First-principles data

SnLaBiPbO$_{6}$ (space group #146) by MACE-MPA-0+D3(BJ) (machine-learned potential) → heat of formation -2.07 eV/atom
Mg$_{2}$YAu (space group #216), neutral Mg-on-Y antisite ($\mathrm{Mg_{Y}}$), 32-atom simulation cell by DFT-r2SCAN → mean outward NN displacement Δr around the defect -0.139 Å, displacement d$_{max}$ of the most displaced host atom 0.210 Å
HfZr3Cl8 (space group Cm) by rVV10 → avg. distance from Zr to its 6 NNs 2.633 Å, avg. distance from Hf to its 6 NNs 2.609 Å
ScAg$_{2}$InO$_{4}$ (space group #164) by DFT-HSE06 → theoretical minimum direct band gap 3.136 eV
Ta$_{2}$W (11$\bar{2}$0) (space group #164), 9.1 Å thin film by PET-OMat-S (machine-learned potential) → specific surface energy 2.55 J m-2
monoclinic Sr$_{2}$ScSbO$_{6}$ (010), 8.5 Å thin film by DFT-HSE06 → ionization potential 6.96 eV
W2Rh9Zn (space group P4/mmm) by PET-OMAD-S (machine-learned potential) → G$_{Hill}$ 144.1 GPa, Young's modulus E in the Hill approximation 365.6 GPa, elastic stiffness c11 416.7 GPa, elastic stiffness c12 188.9 GPa, elastic stiffness c13 194.3 GPa, elastic stiffness c33 386.2 GPa
B-vanadium pentoxide (space group #15) by DFT-HSE06 → theoretical electronic band gap 2.54 eV [lab value: V2O5 (Pmmn): optical gap 2.31 eV (powder, diffuse reflectance)]
FeBi$_{2}$ (101) (space group #140), 6.5 Å thin film by DFT-r2SCAN → DOS within ~0.2 eV of E$_{F}$ 0.531 states/eV per atom, spin polarization around the Fermi energy -26.42 %, largest on-site spin moment 2.942 Bohr magnetons
Cs$_{2}$WClBr$_{5}$ (space group #107), substitutional Na on the Cs site ($\mathrm{Na_{Cs}}$), 1 in every 8 substituted by DFT-r2SCAN → a 7.543 Å, c-axis lattice parameter 10.68 Å, relative variation of the volume per atom -1.043 %
YNi$_{2}$Cu$_{4}$, thin film exposing the (101) face, around 8 Å in thickness, indices relative to the ordered structure's axes, outermost Cu exchanged for Pd by HSE03 → work function φ 4.63 eV
CaPdPtGe$_{2}$ (space group #67), substitutional In on the Ge site ($\mathrm{In_{Ge}}$) (5-fold site), 1 in every 12 substituted by r²SCAN+SOC (remark: doubtful: it includes the strain energy of another functional's geometry) → substitution energy 0.28 eV